With GGA-PBEsol, we obtain for hexagonal LuAuSi (P-6m2, hexagonal) a volume of 19 Å³ per atom. Experimentally, it has a volume of 18.79 Å³/atom (diffraction). Calculations on Ba2GaNbO6 (P4/mmm) with GGA-PBEsol (remark: without LO-TO splitting) yield a highest zone-center phonon frequency of 689 cm⁻¹. Calculations on monoclinic ordered Sc<sub>0.75</sub>Al<sub>0.25</sub>N (P2/m, monoclinic) (biaxially strained by +1.5% in the (100) plane) with mBJ yield a calculated band gap of 1.2 eV. With GGA-PBEsol, we obtain for monoclinic RbAuTeSe<sub>2</sub> (C2/c, monoclinic) a volume of 30 Å³ per atom. Calculations on hexagonal CsNiBr<sub>3</sub> (P6<sub>3</sub>/mmc, hexagonal) with r²SCAN yield a volume of 31 Å³ per atom. In experiments on it, the volume is 29.66 Å³/atom (100 K, diffraction). Calculations on rhombohedral HfSeI<sub>2</sub> (R3m, rhombohedral) with HSE (remark: doubtful: the cell is unstable against strain in DFT) yield an elastic constant C11 of 27.08 GPa, an elastic constant C12 of 35.97 GPa, an elastic constant C13 of 3.52 GPa, an elastic constant C33 of 5.13 GPa and an elastic constant C44 of 4.91 GPa. With GGA-PBEsol, we obtain for Ti2Nb2C3 (R-3m) a lowest optical phonon at the zone centre (negative if imaginary) of 115.2 cm⁻¹. Calculations on monoclinic In<sub>2</sub>AlSb<sub>2</sub>As (Cm, monoclinic) with r²SCAN yield a mean distance from the Sb site to its 4 nearest neighbours of 2.769 Å. With HSE, we obtain for tetragonal BaPdPb<sub>3</sub> (I4mm, tetragonal) a bulk modulus of 49 GPa. With MACE-MPA-0 (machine-learned potential), we obtain for tetragonal BaMgCo<sub>5</sub>P<sub>2</sub> (P4/mmm, tetragonal) a bulk modulus of 97 GPa. With GGA-PBEsol, we obtain for MgGa2SnN4 (Amm2) an energy relative to the I-42m order of 60.31 meV/atom. With r²SCAN, we obtain for trigonal Ru<sub>4</sub>Cu<sub>5</sub>Al<sub>3</sub> (P3m1, trigonal) a formation energy of -0.1 eV per atom. With mBEEF, we obtain for tetragonal Mg<sub>5</sub>Pd<sub>4</sub>Pt (P4/mmm, tetragonal) (remark: doubtful) a density of states within about 0.2 eV of the Fermi level of 0.236 states/eV per atom. With LDA, we obtain for rhombohedral PbZnTe<sub>2</sub> (R3m, rhombohedral) (+2% (0001) biaxial strain, out-of-plane dimension fixed) a calculated smallest direct gap of 0.891 eV. With GGA-PBEsol, we obtain for ScTaC2 (Pmmn) (-1% uniaxial strain along [100]) a density of states within about 0.2 eV of the Fermi level of 0.146 states/eV per atom, an energy relative to the unstrained cell of 1.666 meV/atom and a uniaxial stress, positive in tension of -4.492 GPa. With r²SCAN, we obtain for trigonal ZrTi<sub>2</sub>Pt<sub>3</sub>Si<sub>3</sub> (P3m1, trigonal) (biaxially strained by +2% in the (0001) plane) a volume of 18 Å³ per atom.